With r²SCAN+rVV10, we obtain for La4 Sb5 Sc1 (I4/mmm) a mean atomic volume of 33 Å3/atom.

Calculations on C1 Cr5 Ge3 (P63/mcm) with r²SCAN yield a N_3d(EF) of Cr in states/(eV·Cr atom) of 0.89, a N_4s(EF) of Ge in states/(eV·Ge atom) of 0.029, a N_4p(EF) of Ge in states/(eV·Ge atom) of 0.15 and a N_2p(EF) of C in states/(eV·C atom) of 0.14.

Calculations on Mn1 O6 Sc2 Sn1 (R3) with r²SCAN+U yield an elastic tensor component C11 of 297 GPa, an elastic tensor component C12 of 151 GPa, an elastic tensor component C13 of 113 GPa, an elastic tensor component C33 of 243 GPa, an elastic tensor component C44 of 71.4 GPa and an elastic tensor component C14 of 10.2 GPa.

Calculations on Al2 Ba3 Si4 (C2/m) with r²SCAN yield a density of electronic states at εF of 0.40 per eV per atom.

Calculations on Au3 Pd1 Sr3 (C2/m) with r²SCAN yield a N_4d(EF) of Sr in states/(eV·Sr atom) of 0.42, a N_4d(EF) of Pd in states/(eV·Pd atom) of 0.15 and a N_5d(EF) of Au in states/(eV·Au atom) of 0.042.

Calculations on SrSn2Br6·5H2O (C2/c) with r²SCAN+rVV10 yield an elastic tensor component C46 of -0.7 GPa.

With r²SCAN, we obtain for La3Pt6Ga2 (Im-3m) a density of electronic states at εF of 0.51 per eV per atom.

With r²SCAN, we obtain for Ag1 Cl1 F1 (C2/c) an energy separation to the next valence band of the same spin of 0.11 eV.

Experimentally, C11H13ClN2O (P-1) has a volume of 9.93 Å³/atom (296 K, diffraction). Calculations on C11H13ClN2O (P-1) with r²SCAN+rVV10 yield a mean atomic volume of 9 Å3/atom.

Calculations on SrCo2Ga2B (P4/mmm) with r²SCAN yield a closest Co–B contact distance of 1.98 Å, a closest Co–Ga contact distance of 2.44 Å and a closest Sr–B contact distance of 2.90 Å.

With r²SCAN+U, we obtain for Cu1 Mn1 O4 Pd1 (Imma) a formation energy of -1.1 eV atom⁻¹.

Calculations on Ag1 Cl2 F4 Pt1 (C2/m) with r²SCAN yield a closest Pt–F contact distance of 1.95 Å, a closest Pt–Cl contact distance of 2.29 Å and a closest Ag–F contact distance of 2.36 Å.

Calculations on F1 S1 Sb1 (Pnma) with r²SCAN+rVV10 yield a closest Sb–F contact distance of 2.29 Å and a closest Sb–S contact distance of 2.50 Å.

With r²SCAN, we obtain for Hg1 Na1 O4 P1 (Cmcm) a Hg 5d orbital occupancy per atom of 9.8, an occupied Hg 5d band centre relative to the VBM of -4.89 eV, a P 3p orbital occupancy per atom of 1.1, an occupied P 3p band centre relative to the VBM of -4.80 eV, an O 2p orbital occupancy per atom of 5.1 and an occupied O 2p band centre relative to the VBM of -2.60 eV.

With r²SCAN, we obtain for Am2 C1 O7 Si1 (P-1) a mean atomic volume of 12 Å3/atom.

With r²SCAN+rVV10, we obtain for As2 Cu1 K4 Rb1 (P63/mmc) a Rb 4p orbital occupancy per atom of 6.0, an occupied Rb 4p band centre relative to the VBM of -12.41 eV, a K 3p orbital occupancy per atom of 6.0, an occupied K 3p band centre relative to the VBM of -14.94 eV, a Cu 3d orbital occupancy per atom of 9.8 and an occupied Cu 3d band centre relative to the VBM of -2.02 eV.